When Bi5Sb3S12 (R3) is calculated with r2SCAN+rVV10, the formation energy is -0.29 eV atom⁻¹.

We ran DFT (r2SCAN) on Ni3Si2 (P21/m) and found that its formation energy is -0.48 eV atom⁻¹. In experiments on Ni3Si2 (orthorhombic, Cmc21), the formation enthalpy is -224 kJ/mol, or -0.464 eV/atom (298 K).

When (BF₃)(PF₃) (P2₁3) is calculated with r2SCAN+rVV10, the formation energy is -2.73 eV atom⁻¹.

We ran DFT (r2SCAN) on Mo₃Re (Pm3̄n) and found that its formation energy is 0.00 eV atom⁻¹.

When CsGaCl₃ (Fm3̄m) is calculated with r2SCAN+rVV10, the formation energy is -1.72 eV atom⁻¹.

We ran DFT (r2SCAN) on Tm6BiO12 (R-3) and found that its formation energy is -3.33 eV atom⁻¹.

We ran DFT (r2SCAN) on PdSi₃P₄ (P4̄3m) and found that its formation energy is -0.20 eV atom⁻¹.

We ran vdW-DF3-opt2 on Ta₂CBi₂S₂ (R3̄m) and found that its formation energy is -0.66 eV atom⁻¹.

When Y₃Si₆N₁₁ (P4bm) is calculated with DFT (r2SCAN), the formation energy is -1.53 eV atom⁻¹.

We ran hybrid DFT (HSE06) on zinc-blende BeS and found that its formation energy is -1.20 eV atom⁻¹. When it is measured, the formation enthalpy is -56.1 kcal/mol (sphalerite, powder).

When chalcopyrite BeGeN₂ is calculated with hybrid DFT (HSE06), the formation energy is -0.68 eV atom⁻¹.

When AlHf₆N₄ (R3̄m) is calculated with DFT (PBEsol), the formation energy is -1.45 eV atom⁻¹.

We ran DFT (r2SCAN) on ZnAl₃GeN₅ (P2₁) and found that its formation energy is -1.10 eV atom⁻¹.

When CuAsS (Imm2) is calculated with r2SCAN+rVV10, the formation energy is -0.17 eV atom⁻¹. Experiment gives CuAsS (Pnma) a formation enthalpy of -64.11 kJ/mol, or -0.2215 eV/atom (298 K, EMF with Cu+ solid electrolyte).

When Cu₃ZnTe₄ (I4̄2m) is calculated with DFT (r2SCAN), the formation energy is -0.16 eV atom⁻¹.

We ran DFT (r2SCAN) on ZnSnSb2 (R32) and found that its formation energy is 0.08 eV atom⁻¹.

We ran DFT (r2SCAN) on BeAlAsTe (R3m) and found that its formation energy is -0.53 eV atom⁻¹.

When Sn3TeS5 (I212121) is calculated with r2SCAN+rVV10, the formation energy is -0.36 eV atom⁻¹.

We ran DFT (r2SCAN) on NaSrI₂Br (Pnma) and found that its formation energy is -1.88 eV atom⁻¹.

We ran DFT (r2SCAN) on Sm₆TaO₁₂ (R3̄) and found that its formation energy is -3.57 eV atom⁻¹.

When layered LiRhO₂ is calculated with DFT (r2SCAN), the formation energy is -1.43 eV atom⁻¹.

We ran r2SCAN+rVV10 on Mo₄SiSe₈ (F4̄3m) and found that its formation energy is -0.65 eV atom⁻¹.

When InPCl8 (I-4) is calculated with r2SCAN+rVV10, the formation energy is -1.07 eV atom⁻¹.

When ErNi₆Si₄ (P6̄m2) is calculated with DFT (r2SCAN), the formation energy is -0.69 eV atom⁻¹.

We ran r2SCAN+rVV10 on CrSiS₃ (P3̄1m) and found that its formation energy is -0.84 eV atom⁻¹.

We ran DFT (r2SCAN) on CaRuO₄ (Pbcn) and found that its formation energy is -1.82 eV atom⁻¹.

We ran DFT (r2SCAN) on NiP₂ (Pnnm) and found that its formation energy is -0.44 eV atom⁻¹. In the lab, NiP2 (C2/c) shows a formation enthalpy of -129.3 kJ/mol (298 K, relative to white phosphorus).

When AlWO3 (R3c) is calculated with r2SCAN+U, the formation energy is -2.35 eV atom⁻¹.

We ran DFT (r2SCAN) on LiPt4InBi3 (P-6m2) and found that its formation energy is -0.38 eV atom⁻¹.

When LiGaTi₂O₆ (Cm) is calculated with DFT (PBEsol), the formation energy is -2.67 eV atom⁻¹.

When Sr2LaN2 (R-3m) is calculated with vdW-DF-cx, the formation energy is -0.98 eV atom⁻¹.

When LaIrAs (I4₁md) is calculated with DFT (r2SCAN), the formation energy is -1.18 eV atom⁻¹.